Calculated properties

BiSbSe₂Te (space group R3m, no. 160); PBE+D3(BJ); volume: 28.9 A^3/atom
Ca4PdO6 (space group R-3c), -1.2% biaxial strain in the (0001) plane; LAK; volume: 12.8 A^3/atom
SnMoTe₄ (space group P2/m, no. 10); rev-vdW-DF2; volume: 28.7 A^3/atom
cubic CdTe, +1.2% uniaxial strain along [111]; bond-order (force field); volume: 34.3 A^3/atom [measured: unstrained CdTe (F-43m): volume 34.01 Å³/atom (diffraction)]
Sr₂ZrNbO₆ (space group P4/mmm, no. 123); DFT-PBE; volume: 14.0 A^3/atom
Ca2CuO2Cl2 (space group I4/mmm); PET-OMAD-S (machine-learned potential); volume: 15.6 A^3/atom [measured: volume 15.99 Å³/atom (diffraction)]
Ag (space group R-3m, no. 166); MACE-MPA-0 (machine-learned potential); volume: 18.0 A^3/atom [measured: Ag (Fm-3m): volume 16.87 Å³/atom (diffraction)]
In2AlN3 (space group Imm2), -1.2% uniaxial strain along [001]; SevenNet-l3i5+D3(BJ) (machine-learned potential); volume: 13.8 A^3/atom
CoNiSi₄ (space group P4/mmm, no. 123), +0.75% uniaxial strain along [001]; DFT-PBE; volume: 13.0 A^3/atom
zinc blende BeO; PET-MAD-S 1.6 (machine-learned potential); volume: 6.8 A^3/atom [measured: BeO (P63mc): volume 6.90 Å³/atom (diffraction)]
FeNiP₂Br₂ (space group Pm, no. 6), at 6 GPa; DFT-r2SCAN; volume: 16.3 A^3/atom
Cs₂CuAlBr₆ (space group Fm-3m, no. 225); PET-OMAD-S (machine-learned potential); volume: 28.0 A^3/atom
HfZrO₄ (space group P-4m2, no. 115); PET-OMat-S (machine-learned potential); volume: 11.4 A^3/atom
Tl₂LiSbI₆ (space group Fm-3m, no. 225); DFT (LDA); volume: 36.0 A^3/atom
WZ InP, +2.4% uniaxial strain along [0001]; GFN1-xTB (tight binding); volume: 27.0 A^3/atom [measured: unstrained InP (F-43m): volume 25.27 Å³/atom (diffraction)]
gamma-CuI (space group F-43m, no. 216), at 4 GPa; SCAN; volume: 25.4 A^3/atom [measured: CuI (F-43m) at ambient pressure: volume 27.74 Å³/atom (diffraction)]
B2 TiRu (space group Pm-3m); revTPSS; volume: 14.3 A^3/atom [measured: volume 14.47 Å³/atom (diffraction)]
Hf₂Ge (space group I4/mcm, no. 140); optB88-vdW; volume: 19.4 A^3/atom
ZrSiS (space group P4/nmm); optB88-vdW; volume: 17.2 A^3/atom [measured: volume 16.95 Å³/atom (diffraction)]
Ge₃Si₃N₈ (space group P-6, no. 174), -2% biaxial strain in the (0001) plane; DFT-PBE; volume: 11.3 A^3/atom
Bi₃AlO₆ (space group R3, no. 146); MACE-MPA-0 (machine-learned potential); volume: 14.7 A^3/atom
HfSnSe₄ (space group P-3m1, no. 164); PBE+D3(BJ); volume: 25.1 A^3/atom
Sr₂ZrSnO₆ (space group I4/m, no. 87), +1.5% biaxial strain in the (001) plane; DFT-PBEsol; volume: 13.8 A^3/atom
A15 Cr₃Si; DFT-r2SCAN; volume: 11.2 A^3/atom [measured: volume 11.81 Å³/atom (diffraction)]